First-principles data

DFT-HSE06 run on zirconium nitride chloride (ZrNCl) in P2₁3 finished: computed band-gap energy = 3.65 eV; vs measured: ZrNCl (R-3m): band gap 3.0 eV